Calculated properties

* BeGa2GeN4 [Pmn21]: HSE calculated E_g 4.01 eV
* MoO3 [Cm]: r2SCAN+rVV10 calculated E_g 1.97 eV; vs lab value: MoO3 (orthorhombic alpha-MoO3, Pnma): band gap = 3.2 eV
* Ca3HfSi2O9 [P21/c]: HSE calculated E_g 6.51 eV
* MgZn2O3 [Cmc21]: G0W0 with spin-orbit coupling calculated E_g 4.09 eV; vs lab value: MgZn2O3 (alloy, P63mc): band gap = 3.99 eV (film, optical transmission)
* CoSi3 [P-3m1]: r²SCAN calculated E_g 0.00 eV
* Ba3LaZr2Ti2N8 [P4mm]: r2SCAN+rVV10 calculated E_g 0.00 eV
* BaKrF8 [P422]: HSE calculated E_g 2.99 eV
* TlCu3In6SnTe13 [R3]: r2SCAN+rVV10 calculated E_g 0.59 eV
* Pb2OF2 [P42/nmc]: HSE calculated E_g 3.97 eV
* HgGe5Si2SbAs [P3m1]: HSE calculated E_g 0.54 eV
* CsBaSb [Pnma]: HSE calculated E_g 1.89 eV
* Sr4Al2TaNbO12 [P4/mmm]: HSE calculated E_g 4.68 eV
* La4Cu2O9 [Pbcn]: r2SCAN+U calculated E_g 1.43 eV
* RhTiSbO6 [P42nm]: r²SCAN calculated E_g 1.25 eV
* AlNbO3 [P-1]: HSE calculated E_g 1.21 eV
* β-Y2Si2O7 [C2/m]: HSE calculated E_g 6.62 eV